Computed values

Formula & Symmetry & System & Theory & Remark & Result & expt. \\
\hline
O$_6$PbSrTe & P312 & neutral oxygen-site vacancy, 27-atom cell & GW (G₀W₀@PBEsol) & - & computed widest gap in the density of states around E$_F$ 3.124 eV; computed energy gap between occupied and unoccupied states 3.124 eV & - \\
half-Heusler TiPtGe & F-43m & Fe substituting for Ti, 1 in 8 & HSE06 & - & computed widest gap in the density of states around E$_F$ 0.934 eV; computed energy gap between occupied and unoccupied states 0.000 eV; net spin magnetic moment per cell 4 Bohr magnetons; maximum local spin moment 3.673 Bohr magnetons & - \\
double perovskite La$_2$O$_6$TiZn & - & scandium-on-lanthanum substitution, 1 in 8 & HSEsol & doubtful: the cell isn't fully relaxed & computed widest gap in the density of states around E$_F$ 4.692 eV; computed energy gap between occupied and unoccupied states 4.692 eV & undoped La2O6TiZn (P21/c): band gap 3.9 eV (powder, diffuse reflectance) \\
ordered Ga$_{0.25}$Al$_{0.75}$As & R3m & under -2% of biaxial strain in the (0001) plane ({111} on the underlying cubic axes) & LAK & - & computed widest gap in the density of states around E$_F$ 1.874 eV; computed energy gap between occupied and unoccupied states 1.874 eV & unstrained Ga0.25Al0.75As (alloy, F-43m): band gap 2.0 eV (300 K, indirect, Schottky barrier photoresponse) \\
AgAt & F$\bar{4}$3m & - & HSE06 & - & computed widest gap in the density of states around E$_F$ 1.534 eV; computed energy gap between occupied and unoccupied states 1.534 eV & - \\
4H-S$_2$Sn & - & - & GW (G₀W₀@r2SCAN) & - & computed widest gap in the density of states around E$_F$ 2.304 eV; computed energy gap between occupied and unoccupied states 2.304 eV & band gap 2.22 eV (4-layer polytype, optical absorption) \\
S$_3$Zr & P2$_1$/m & rhodium-on-zirconium substitution, 1 in 8 & DSH & - & computed widest gap in the density of states around E$_F$ 1.257 eV; computed energy gap between occupied and unoccupied states 0.320 eV; net spin magnetic moment per cell 1 Bohr magnetons; maximum local spin moment 0.138 Bohr magnetons & undoped S3Zr (P21/m): band gap 1.91 eV \\
F$_6$Mg$_2$Pb & P$\bar{3}$1m & neutral magnesium interstitial, 27-atom cell & HSE06 & - & computed widest gap in the density of states around E$_F$ 4.309 eV; computed energy gap between occupied and unoccupied states 1.972 eV & - \\
ZnAs2 & P21/c & - & HSE06 & - & computed widest gap in the density of states around E$_F$ 0.929 eV; computed energy gap between occupied and unoccupied states 0.929 eV & band gap 1.05 eV (a direct gap, at an unstated temperature, from exciton absorption spectra) \\
As$_2$Ga$_5$PSb$_2$ & I$\bar{4}$m2 & - & DD-RSH-CAM & - & computed widest gap in the density of states around E$_F$ 0.766 eV; computed energy gap between occupied and unoccupied states 0.766 eV & - \\
InLaOSe$_2$ & Aem2 & - & HSE06 & - & computed widest gap in the density of states around E$_F$ 1.845 eV; computed energy gap between occupied and unoccupied states 1.845 eV & - \\
CrLa$_2$O$_6$ & C2/c & - & DD-PBE0 & - & computed widest gap in the density of states around E$_F$ 4.097 eV; computed energy gap between occupied and unoccupied states 4.097 eV & band gap 2.39 eV (powder, diffuse reflectance absorption edge) \\
Si3CGe2 & C2221 & - & GFN1-xTB (tight binding) & - & computed widest gap in the density of states around E$_F$ 0.581 eV; computed energy gap between occupied and unoccupied states 0.581 eV & - \\
MgCuVO4 & Cmcm & Zr substituting for V, 1 in 4 & HSE06 & - & computed widest gap in the density of states around E$_F$ 1.480 eV; computed energy gap between occupied and unoccupied states 0.000 eV; net spin magnetic moment per cell 1 Bohr magnetons; maximum local spin moment 0.396 Bohr magnetons & - \\
InGaZnO4 & R3m & Hg substituting for In, 1 in 4 & HSE06 & - & computed widest gap in the density of states around E$_F$ 1.653 eV; computed energy gap between occupied and unoccupied states 0.000 eV; net spin magnetic moment per cell 1 Bohr magnetons; maximum local spin moment 0.161 Bohr magnetons & undoped InGaZnO4 (R-3m): band gap 3.5 eV (single crystal) \\
AgF$_6$KZr & P312 & neutral interstitial helium atom, 27-atom cell & DD-RSH-CAM & - & computed widest gap in the density of states around E$_F$ 10.04 eV; computed energy gap between occupied and unoccupied states 10.04 eV & - \\
LiMoO$_4$Rb & Cc & zinc-on-lithium substitution, 1 in 4 & r2SCAN & - & computed widest gap in the density of states around E$_F$ 3.726 eV; computed energy gap between occupied and unoccupied states 0.397 eV & - \\
BaO$_3$PtSr & C2/m & chlorine-on-oxygen substitution (site 2 of 3), 1 in 18 & HSE06 & - & computed widest gap in the density of states around E$_F$ 1.638 eV; computed energy gap between occupied and unoccupied states 0.000 eV & - \\
BaGa2B2O7 & Cmcm & Al substituting for Ga, 1 in 4 & HSE06 & - & computed widest gap in the density of states around E$_F$ 6.238 eV; computed energy gap between occupied and unoccupied states 6.238 eV & - \\
GeNO$_2$ & Pm & arsenic-on-germanium substitution (site 2 of 2), 1 in 8 & HISS & - & computed widest gap in the density of states around E$_F$ 2.901 eV; computed energy gap between occupied and unoccupied states 2.229 eV; net spin magnetic moment per cell 1 Bohr magnetons; maximum local spin moment 0.211 Bohr magnetons & - \\
Hf2ZrS3Se3 & R3 & Mo substituting for Zr, 1 in 4 & rVV10 & - & computed widest gap in the density of states around E$_F$ 0.375 eV; computed energy gap between occupied and unoccupied states 0.000 eV & - \\
GeS$_3$Se$_5$Sn$_3$ & Pm & tantalum-on-tin substitution (next to 2 S and 4 Se), 1 in 6 & HSE06+D3(BJ) & doubtful & computed widest gap in the density of states around E$_F$ 0.557 eV; net spin magnetic moment per cell 0.000 Bohr magnetons; maximum local spin moment 0.000 Bohr magnetons & - \\
triclinic BiO$_4$Ta & - & arsenic-on-bismuth substitution (site 1 of 2), 1 in 4 & WC & - & computed widest gap in the density of states around E$_F$ 2.844 eV; computed energy gap between occupied and unoccupied states 2.844 eV & undoped BiO4Ta (P-1): band gap 2.77 eV (powder, UV-visible diffuse reflectance) \\
KO$_4$S & P$\bar{1}$ & - & HSE06 & - & computed widest gap in the density of states around E$_F$ 6.303 eV; computed energy gap between occupied and unoccupied states 6.303 eV & - \\